DFT results

| formula | space group | case | theory | remark | conduction band minimum below the vacuum level [eV] | expt. |
|---|---|---|---|---|---|---|
| Li2MgPb | P63/mmc | (0001) surface, 4.3 Å film | HSEsol | - | 2.33 | - |
| PbSn3O8 | Cmmm | (100) surface, 10.2 Å film | HSE06@PBE | - | 6.78 | - |
| trigonal tellurium(0001) surface | P3_121 | 5.9 Å film | HSE06+D3(BJ) | - | 4.73 | Te (hexagonal, P3121): electron affinity = 4.44 eV |
| HfZrTiSnS8 | - | sheet | vdW-DF-C09 | - | 5.58 | - |
| As2Bi2Se3Te3 | - | nanosheet | HSEsol | doubtful | 4.83 | - |
| SSb4Se5 | - | nanosheet | TPSS | - | 4.83 | - |
| CdMgSTe(11-20) surface | R3m | 6.5 Å film | PBEsol | - | 3.83 | - |
| ClFLi2(110) surface | P4/mmm | 21.2 Å film | PBEsol | - | 1.19 | - |
| zinc-blende cadmium sulphide(110) surface | F-43m | 4.2 Å film | rSCAN | - | 3.90 | CdS (P63mc): electron affinity = 4.8 eV (single crystal, photoemission) |
| lanthanum yttrium oxide (LaYO3) | P3m1 | (11-20) facet, 7.6 Å film | PBEsol | - | 1.34 | - |
| hafnium diselenide (HfSe2) | P6_3/mmc | nanosheet, 1 layer | PBE | - | 5.47 | - |
| GaInSSe | R3m | nanosheet, 3 layers | r2SCAN+D3(BJ) | doubtful | 5.21 | - |
| Bi2Sb2SeTe5 | C2/m | nanosheet, 3 layers | PBEsol+D3 | - | 4.68 | - |
| HgSe2Zn(11-20) surface | R3m | 8.3 Å film | LDA | - | 4.49 | - |
| GeO4Sn(010) surface | Cmmm | 13.1 Å film | PBEsol | - | 6.51 | - |
| magnesia (MgO) | - | (001) thin film, about 10 Å thick, with Ge for the outermost Mg | PBEsol | - | 3.19 | - |
| cotunnite-type calcium hydride(010) surface | - | 3.5 Å film | RPBE | - | 1.55 | - |
| Al4As3F3(010) surface | Cm | 5.9 Å film | PBE | - | 4.37 | - |
| MgV2O6 | C2/m | (110) surface, 12.7 Å film | PBE+U | - | 4.38 | - |
| Cu2InAlO4 | C2/m | (010) surface, 6.1 Å film | PBEsol | - | 4.26 | - |
| GaHSiSr(11-20) surface | P3m1 | 4.2 Å film | HSE06@PBE | - | 2.96 | - |
| Ge4SSeTe2 | Pm | nanosheet, 1 layer | LDA | doubtful | 3.96 | - |
| O5TaV(010) surface | P2_1/m | 9.3 Å film | PBE | - | 5.21 | - |
| Sb2SnTe4 | R-3m | nanosheet, 2 layers | r2SCAN+rVV10 | - | 4.22 | - |